Fe3PtPdNi7 (Fmmm, No. 69), Fmmm order with 100% unlike pairs by EAM (force field) -> vt (polycrystal) 2.389 km s⁻¹, elastic Debye temperature θD 353.0 K
Li2Bi2ZrO4Se2 (I4/mmm, No. 139) by LDA+U -> directionally averaged hole effective mass (harmonic mean) 0.651 m₀
PdSi3P4 (I-42m, No. 121) by PBEsol (remark: doubtful: the gap is so narrow that the bands may be inverted) -> directionally averaged hole effective mass (harmonic mean) 0.245 m₀
Au2HgSiSTe3 (Cm) by PBE0-1/3 -> V/N 28.4 Å3/atom
C9H5N (P-1) by rVV10 -> V/N 10.8 Å3/atom [lab value: volume = 11.28 Å³/atom (120 K, diffraction)]
ScSi2 (Fm-3m) by r2SCAN -> ρ 2.785 g/cc, mean nearest-neighbour (NN) spacing 2.695 Å, cell length a 6.225 Å, shortest interatomic distance involving Sc 2.695 Å
MgPbHg6Se8 (Pm, No. 6) by r2SCAN -> ρ 7.070 g/cc, mean nearest-neighbour (NN) spacing 2.665 Å, cell length a 7.220 Å, lattice parameter b 8.801 Å, c-axis lattice parameter 7.639 Å, conventional unit cell angle β 90.50 deg
Ag2Bi2ZrO4Se2 (I4/mmm, No. 139), +1.5% biaxial strain in the (001) plane, other dimensions held by r2SCAN -> strong-absorption onset (α = 10 μm⁻¹) 1.851 eV, reflectance at 589 nm 33.15 %, index of refraction at 589 nm 3.457, index of refraction at 193 nm 1.854, extinction coefficient at 193 nm 1.838
ordered CdMo0.5W0.5O4 (I-4, No. 82) by HSE06 -> theoretical band gap 4.19 eV
GeTeF6 (R-3, No. 148), at 15 GPa by PBEsol -> directionally averaged hole effective mass (harmonic mean) 0.611 m₀
LuAg4 (I4/m, No. 87) by PBEsol -> theoretical band gap 0.00 eV
ordered CsBaP0.5As0.5 (P4mm, No. 99) by PBEsol -> K0 15 GPa
PtSSe (I212121) by PBEsol -> theoretical band gap 0.00 eV
ordered Si0.5Ge0.375Sn0.125 (Pmm2, No. 25), +3% biaxial strain in the (010) plane by SevenNet-l3i5 (machine-learned potential) -> energy relative to the unstrained structure 14.44 meV/atom, ⟨σ∥⟩ (tension positive) 3.185 GPa
Ga5AlN3As3 (P3m1, No. 156), +2.4% biaxial strain in the (0001) plane, other dimensions held by HSE06 -> density of states within about 0.4 eV of the Fermi energy 0.067 states/eV per atom
HfCuIr2Co2Al2 (P-4m2), +1.5% biaxial strain in the (001) plane by PBEsol -> V/N 13.4 Å3/atom
TaAg3 (Fm-3m, No. 225) by mBEEF -> V/N 16.8 Å3/atom
ScAl2CNO (R-3m, No. 166) by r2SCAN -> cell length a 3.228 Å, c-axis lattice parameter 44.42 Å, ρ 3.502 g/cc, mean nearest-neighbour (NN) spacing 1.968 Å
Pb4CdSe2Te3 (I4mm, No. 107) by r2SCAN -> V/N 31.5 Å3/atom
ZrSnSSe3 (Cm, No. 8), +1.6% biaxial strain in the (100) plane, other dimensions held by rev-vdW-DF2 -> theoretical band gap 0.00 eV
Pd2Ge3 (P63/mmc, No. 194) by optB88-vdW -> density of states within about 0.2 eV of the Fermi energy 0.371 states/eV per atom
In5N2Sb3 (Cm, No. 8) by PBEsol -> heat of formation 0.16 eV per atom
HfAlGe (Cmcm, No. 63), -0.75% biaxial strain in the (001) plane by SOGGA -> density of states within about 0.2 eV of the Fermi energy 0.430 states/eV per atom, energy relative to the unstrained structure 1.034 meV/atom, ⟨σ∥⟩ (tension positive) -1.138 GPa
ordered Cd0.2Hg0.2Zn0.6Se (Imm2, No. 44), +3% biaxial strain in the (001) plane by AM05 -> theoretical minimum direct band gap 0.405 eV
Cu3AsTe4 (Pm, No. 6) by PBEsol -> heat of formation 0.04 eV per atom
Nb2Co3 (I4/mmm, No. 139) by RPA@r²SCAN (remark: doubtful: a missing or small moment may come from starting with too little spin, or none) -> heat of formation 0.00 eV per atom
Te2Se (P63mc, No. 186), -1.5% uniaxial strain along [0001] by r²SCAN+rVV10 -> electron effective mass m* 0.11 m₀
Y2WMoSi2C (Cm, No. 8), +1% uniaxial strain along [001] by LDA -> theoretical band gap 0.00 eV
Sr2BiSbO2Te3 (Cm, No. 8) by PBEsol -> heat of formation -1.40 eV per atom
Mn3Se4 (Fd-3m, No. 227) by r2SCAN (remark: not the ground state) -> ρ 5.085 g/cc, mean nearest-neighbour (NN) spacing 2.528 Å, cell length a 10.79 Å, average first-shell bond length around the Mn site 2.580 Å
Ba3SeO6 (R-3, No. 148) by SevenNet-l3i5 (machine-learned potential) -> elastic constant C44 29.13 GPa, Poisson's ratio (Voigt–Reuss–Hill average) 0.394, polycrystalline longitudinal sound velocity 4.493 km s⁻¹, vt (polycrystal) 1.880 km s⁻¹, elastic Debye temperature θD 248.3 K
Ni5Cu (P-6m2), -0.75% biaxial strain in the (0001) plane by HSE06 -> density of states within about 0.2 eV of the Fermi energy 0.300 states/eV per atom, spin polarization P close to the Fermi level -27.38 %, highest spin moment of any atom 1.064 Bohr magnetons